Computed values

Formula & Symmetry & Case & Method & Remark & Volume per atom [Å^3/atom] & experiment \\
\hline
Cd4S3Se & R-3m & - & GGA-PBEsol & - & 20.4 & - \\
WMoO$_{6}$ & P2$_{1}$, monoclinic & +1.5% uniaxial strain along [100] & r²SCAN & - & 13.8 & - \\
TaMo$_{3}$S$_{8}$ & Pmm2, orthorhombic & -2.4% uniaxial strain along [001] & r²SCAN+D3(BJ) & - & 17.9 & - \\
CsGeI$_{3}$ & P4/mbm, tetragonal & - & MACE-MPA-0 (machine-learned potential) & - & 43.7 & CsGeI3 (R3m): volume 42.79 Å³/atom (293 K, diffraction) \\
PtVSe4 & P2/m & - & PBE+D3(BJ) & - & 20.0 & - \\
Hf$_{4}$TiN$_{5}$ & I4/mmm, tetragonal & +1% biaxial strain in the (001) plane & r²SCAN & - & 11.3 & - \\
1T-SnSe$_{2}$ & - & - & vdW-DF-C09 & - & 25.4 & volume 25.73 Å³/atom (diffraction) \\
perovskite CdSnO$_{3}$ & - & - & SevenNet-0 (machine-learned potential) & - & 12.7 & - \\
Cu$_{2}$TlTe$_{2}$ & I4/mmm, tetragonal & at 3 GPa & MACE-MPA-0 (machine-learned potential) & - & 23.4 & - \\
W$_{3}$C & Pnma, orthorhombic & -0.8% biaxial strain in the (010) plane & GGA-PBEsol & - & 12.8 & - \\
HgZnS$_{2}$ & P3m1, trigonal & -1.5% uniaxial strain along [11-20] & Stillinger-Weber (force field) & - & 22.2 & - \\
Al$_{2}$Pt & I4/mcm, tetragonal & - & GGA-PBEsol & - & 16.1 & Al2Pt (Fm-3m): volume 17.20 Å³/atom (diffraction) \\
Sn$_{2}$Si$_{3}$ & Imm2, orthorhombic & +1% biaxial strain in the (100) plane & MACE-MPA-0 (machine-learned potential) & - & 26.1 & - \\
cubic perovskite KTaO$_{3}$ & - & +1% biaxial strain in the (001) plane & rSCAN & - & 12.9 & unstrained KTaO3 (Pm-3m): volume 12.69 Å³/atom (298 K, diffraction) \\
Zn$_{5}$Se$_{2}$Te$_{3}$ & I$\bar{4}$m2, tetragonal & - & DFT-LDA & - & 25.6 & - \\
Ti2CoNi3Si6 & Amm2 & +2% uniaxial strain along [001] & MACE-MPA-0 (machine-learned potential) & doubtful: it relaxed to a cell whose proportions differ from the given one's by over 8% & 13.8 & - \\
ScYAl$_{2}$O$_{6}$ & P$\bar{3}$m1, trigonal & +1.6% biaxial strain in the (11-20) plane & SevenNet-l3i5 (machine-learned potential) & - & 11.5 & - \\
ScInN2 & R-3m & +2% biaxial strain in the (10-10) plane & GGA-PBE & - & 12.8 & - \\
Mo$_{2}$SeTe$_{3}$ & P3m1, trigonal & +2% uniaxial strain along [11-20] & DFT-LDA & - & 23.7 & - \\
Zr$_{3}$Si & P4$_{2}$/n, tetragonal & - & r²SCAN & - & 20.7 & - \\
half-Heusler ZrCoBi & - & -1.5% uniaxial strain along [110] & DFT-LDA & - & 18.8 & - \\
AgIn & P-3m1 & +1% biaxial strain in the (0001) plane & GGA-PBEsol & - & 20.8 & - \\
PtNiSi & F-43m & at 5 GPa & revPBE & - & 14.6 & - \\
CdGeSe$_{2}$ & P4mm, tetragonal & - & r²SCAN+rVV10 & - & 23.9 & - \\